Calculated properties

Within PET-OMat-S (machine-learned potential), Ni4CuAl3 intermetallic (P4/mmm) is found to have a volume per atom of 11.8 Å3/atom.

Measurements on unstrained Cu3PSe4 (Pmn21) find a band gap of 1.35 eV (optical band gap). Cu3PSe4 (Pmn21) (-3% (001) biaxial strain) was studied in GGA-PBEsol (remark: doubtful: the gap is so narrow that the bands may be crossed or inverted), where its calculated band-gap energy equals 0.13 eV.

Within PBEsol+DMFT, Nb2In intermetallic (I4/mmm) is found to have a largest long-lived d-shell local moment in the paramagnetic state of 0.125 μB, a largest instantaneous d-shell magnetic moment of 1.754 μB and a quasiparticle mass enhancement of 1.129.

SnCdSTe (P21/m) was studied in r²SCAN, where its ΔE_f equals -0.40 eV atom⁻¹.

Ca5PdCd4 intermetallic (P4/mmm) was studied in GGA-PBEsol, where its minimum optical phonon frequency ω_min at the Γ point (imaginary modes negative) equals 38.05 cm-1.

Within rev-vdW-DF2, TiSiC2 (Pmm2) is found to have a volume per atom of 11.3 Å3/atom.

Within HSE, MoTaY2CSi2 (Cm) is found to have a volume per atom of 18.0 Å3/atom.

FeGaI6 (Cm) (at 2 GPa) was studied in r2SCAN+D3(BJ), where its largest local magnetic moment (spin contribution) equals 3.640 μB.

Within mBEEF, CsRbZn2Bi2 (P4mm) is found to have a mean density of states in a window of roughly ±0.2 eV centred on E_F of 0.125 states/eV per atom.

Within HSE, beta-Y2NCl3 (C2/m) (ε_[010] = +1.2%, uniaxial) is found to have a calculated band-gap energy of 3.11 eV.

Sn2VS5Se (P3m1) was studied in HSEsol, where its largest local magnetic moment (spin contribution) equals 1.615 μB.

lead magnesium fluoride (PbMgF4) (Cmcm) was studied in GGA-PBEsol, where its conduction-band effective mass equals 0.74 m₀.

In the lab, ZrO (Fm-3m) at ambient pressure shows a volume of 12.33 Å³/atom (diffraction). Within mBEEF, hexagonal ZrO (pressurized to 5 GPa) is found to have a volume per atom of 12.5 Å3/atom.

Measurements on LuAl2 (Fd-3m) find a band gap of 0 eV (a metal, no gap). LuAl2 intermetallic (P6/mmm) was studied in r²SCAN, where its calculated band-gap energy equals 0.00 eV.

Within GGA-PBEsol, SnSbO4 (I-4m2) is found to have a mean density of states in a window of roughly ±0.2 eV centred on E_F of 0.198 states/eV per atom.

scandium indium nitride (Sc5In2N7) (C2/m) (C2/m ordering, 38% unlike pairs) was studied in r²SCAN, where its volume per atom equals 11.8 Å3/atom.

KCuH3 (I4/mmm) was studied in SCAN (remark: doubtful: it includes the strain energy of another functional's geometry), where its ΔE_f equals -0.08 eV atom⁻¹.

Within r²SCAN, cadmium zinc selenide (CdZnSe2) (Pna21) is found to have a volume per atom of 25.6 Å3/atom.

CdZnCu2Pt4Sc8 (P2/m) (-1.6% (001) biaxial strain) was studied in r²SCAN, where its first-shell Pt bond distance (max.) equals 3.337 Å and its strain along the (001) plane normal equals 1.598 %.

Within OFR2, HfZr3Ti3Ga intermetallic (P3m1) is found to have a mean density of states in a window of roughly ±0.4 eV centred on E_F of 1.052 states/eV per atom.

Within GGA-PBEsol, Y5CSe4 (I4/m) is found to have a minimum optical phonon frequency ω_min at the Γ point (imaginary modes negative) of 84.95 cm-1.

PbCdSe2 (P3m1) was studied in GGA-PBEsol, where its ΔE_f equals -0.42 eV atom⁻¹.

CsICl6 (R-3) was studied in TASK, where its harmonic mean of the directional hole effective masses equals 2.363 m₀ and its 50th-percentile optical transition energy equals 5.624 eV.

Experiment gives ZnS (16-layer polytype, P63mc) at ambient pressure a = 3.82, c = 50.08 Å (diffraction). Experiment gives ZnS (α, hexagonal, P63mc) at ambient pressure a density of 3.98 g/cm³. zinc sulfide (ZnS) (P63mc) (pressurized to 7.5 GPa) was studied in r²SCAN, where its a equals 3.709 Å, its unit cell dimension c equals 48.49 Å, its theoretical density equals 4.481 g/cm3, its avg. NN distance r_NN equals 2.271 Å, its smallest first-neighbour distance of zinc equals 2.269 Å and its first-shell Zn bond distance (max.) equals 2.277 Å.